Computed values

* fcc iridium [Fm-3m], P = 10 GPa: GGA-PBE density of electronic states g(E) within roughly 0.2 eV on either side of the Fermi level 0.861 states/eV per atom, average electron speed at the Fermi level 8.280 10⁵ m/s, ħω_p (directional average) 10.98 eV, product of resistivity and electron mean free path, averaged over directions 3.622 10⁻¹⁶ Ω m²; vs experiment: Ir (Fm-3m): product of resistivity and mean free path 3.8 10⁻¹⁶ Ω m² (film, 295 K, by Fuchs' model, Fuchs-Sondheimer fit of resistivity against thickness)